Calculated properties

monoclinic CuRuI6 in C2/m | r2SCAN+U+rVV10 | atomic volume: 32.2 Å3/atom
ScGa2Cl5 in C2/c | r2SCAN+rVV10 | atomic volume: 24.8 Å3/atom
trigonal Y3PdZn2 in P-3m1 | r2SCAN | atomic volume: 22.1 Å3/atom
orthorhombic Yb3Sn5 in Cmcm | r2SCAN | atomic volume: 26.4 Å3/atom [measured: volume 26.99 Å³/atom (293 K, diffraction)]